Calculated properties

Q: What does PBEsol0 give for zinc-blende InSb (space group F-43m) (at 6 GPa)?
A: The calculated smallest direct gap is 1.484 eV.
As measured, InSb (cubic, F-43m) at ambient pressure has a band gap of 0.18 eV (300 K).

Q: What does PBE give for TaHfCN (space group P4/mmm)?
A: The volume per atom is 12 Å^3/atom.

Task: estimate the PBE result for GaBNP (space group P3m1).
Answer: electron effective mass 0.22 m_0

Q: What does PBEsol give for NbRuPtIr (space group P4mm)?
A: The electrical resistivity at 300 K is 17 micro-ohm cm.

Task: estimate the SevenNet-0 (machine-learned potential) result for HfZr3N4 (space group P4/mmm).
Answer: lowest ω_opt(Γ) (< 0 if imaginary) 66.25 cm⁻¹

Q: What does revPBE give for Mo3Ag (space group P4/mmm)?
A: The DOS within ~0.2 eV of E_F is 0.927 states/eV per atom and the mean magnitude of the group velocity on the Fermi surface is 3.540 10⁵ m/s.

Task: estimate the PBEsol result for W2PbSrO8 (space group I-4).
Answer: bulk modulus K 73 GPa

Q: What does LDA give for Rh2SrP2 (space group I4/mmm)?
A: The formation enthalpy is -1.0 eV atom⁻¹.

Task: estimate the PBEsol result for ScYGaN3 (space group P3m1).
Answer: Debye temperature from elastic constants 547.6 K

Task: estimate the EAM (force field) result for bcc Na (-0.5% equibiaxial strain in (110)).
Answer: elastic strain energy 0.091 meV per atom and average in-plane stress (tensile positive) -0.074 GPa

Task: estimate the PBEsol result for ScAuGe (space group P63mc) (at 2.5 GPa).
Answer: a 4.288 Å, unit cell dimension c 6.713 Å, volumetric mass density 9.774 g/cm3, average nearest-neighbor distance ⟨d_NN⟩ 2.643 Å, shortest Au–X distance (X in the first shell) 2.558 Å and distance from gold to the furthest atom in its first coordination sphere 2.813 Å
When ScAuGe (P63mc) at ambient pressure is measured, a = 4.308 Å (Guinier powder X-ray diffraction).

Task: estimate the PBEsol result for O3-CoLiO2 (+0.75% equibiaxial strain in (0001)) (remark: without LO-TO splitting).
Answer: top zone-centre optical mode 581 cm⁻¹
Experimentally, unstrained CoLiO2 (rhombohedral layered, R-3m) has a highest zone-centre phonon of 595 cm⁻¹ (Raman spectroscopy).

Task: estimate the RPBE result for 3C-SiC (space group F-43m).
Answer: volume per atom 11 Å^3/atom
In the lab, it shows a volume of 10.35 Å³/atom (diffraction).

Task: estimate the PET-OMAD-S (machine-learned potential) result for NiSc (space group Pm-3m) (at 12 GPa) (remark: without LO-TO splitting).
Answer: top zone-centre optical mode 238 cm⁻¹

Q: What does PBE+D3 give for GaAlN2 (space group R-3m) (+2% biaxial strain in the (11-20) plane)?
A: The calculated bandgap energy is 1.9 eV.

Task: estimate the PBEsol result for tetragonal LiBO2 (+1.5% equibiaxial strain in (001)).
Answer: transverse acoustic velocity v_T in polycrystalline form 6.284 km s⁻¹ and Debye temperature from elastic constants 1067 K

Task: estimate the PBEsol result for Ti4CN3 (space group Pm-3m).
Answer: formation enthalpy -1.7 eV atom⁻¹

Task: estimate the r²SCAN result for AlGa2N3 (space group P3m1).
Answer: directionally averaged hole effective mass (harmonic mean) 0.486 m_0

Q: What does PBEsol give for B3 AlAs (remark: without LO-TO splitting)?
A: The top zone-centre optical mode is 353 cm⁻¹.
In the lab, it shows a highest zone-centre phonon of 363 cm⁻¹ (zinc blende, Raman).

Q: What does vdW-DF-cx give for ScPb3S4 (space group Pm-3m) (remark: doubtful)?
A: The DOS within ~0.4 eV of E_F is 0.471 states/eV per atom.

Task: estimate the HSE06@PBE result for rock-salt RbF (space group Fm-3m) (at 1 GPa).
Answer: calculated bandgap energy 8.0 eV
Measurements on RbF (rock salt, Fm-3m) at ambient pressure find a band gap of 10.3 eV (mostly low-temperature values).

Task: estimate the PBEsol result for Ga4AsN3 (space group P-43m).
Answer: longitudinal acoustic velocity (polycrystalline average) 6.260 km s⁻¹, transverse acoustic velocity v_T in polycrystalline form 3.493 km s⁻¹ and Debye temperature from elastic constants 482.5 K

Task: estimate the PBEsol result for HfSiC2 (space group P-4m2) (-3% uniaxial strain along [100]).
Answer: lowest ω_opt(Γ) (< 0 if imaginary) 198.7 cm⁻¹

Q: What does PBEsol give for WZrC2 (space group P-6m2)?
A: The formation enthalpy is -0.5 eV atom⁻¹.

Task: estimate the r²SCAN result for β-cristobalite SiO2 (space group I-42d).
Answer: calculated bandgap energy 6.5 eV
When SiO2 (amorphous) is measured, the band gap is 8.9 eV (approximate).

Task: estimate the SevenNet-0 (machine-learned potential) result for zinc-blende ZnS (+1.2% equibiaxial strain in (001)) (remark: without LO-TO splitting).
Answer: top zone-centre optical mode 230 cm⁻¹
Measurements on unstrained ZnS (F-43m) find a highest zone-centre phonon of 276.9 cm⁻¹ (inelastic neutron scattering at room temperature).

Q: What does r²SCAN give for Nb2TaTiC4 (space group I-4m2)?
A: The elastic constant C33 is 679.1 GPa, the elastic constant C44 is 195.9 GPa, the Poisson's ratio (Voigt–Reuss–Hill average) is 0.207, the longitudinal acoustic velocity (polycrystalline average) is 8.332 km s⁻¹, the transverse acoustic velocity v_T in polycrystalline form is 5.064 km s⁻¹ and the Debye temperature from elastic constants is 750.0 K.

Task: estimate the GW (G0W0@PBE) result for AlBN2 (space group P3m1) (-1.5% uniaxial strain along [1-100]).
Answer: calculated smallest direct gap 6.669 eV

Task: estimate the HSEsol result for vacancy-ordered double perovskite Cs2TeI6 (at 0.5 GPa).
Answer: calculated bandgap energy 1.9 eV
Experimentally, Cs2TeI6 (Fm-3m) at ambient pressure has an optical gap of 1.59 eV (approximate, UV-visible diffuse reflectance).

Task: estimate the PBEsol result for HfZrCSi (space group P4/mmm).
Answer: direction-averaged resistivity scaling figure of merit (ρ_0λ) 30.80 10⁻¹⁶ Ω m², ρλ figure of merit for basal-plane transport 27.90 10⁻¹⁶ Ω m², ρλ along the c-axis 38.89 10⁻¹⁶ Ω m², Poisson's ratio (Voigt–Reuss–Hill average) 0.254, longitudinal acoustic velocity (polycrystalline average) 5.910 km s⁻¹ and transverse acoustic velocity v_T in polycrystalline form 3.393 km s⁻¹

Task: estimate the PBE0 result for CdS (space group P6_3/mmc).
Answer: calculated bandgap energy 2.5 eV
Experiment gives CdS (wurtzite, P63mc) a band gap of 2.42 eV (at Γ).

Task: estimate the revPBE result for ZrTaC2 (space group P4/nmm) (remark: doubtful: it includes the strain energy of another functional's geometry).
Answer: formation enthalpy -0.8 eV atom⁻¹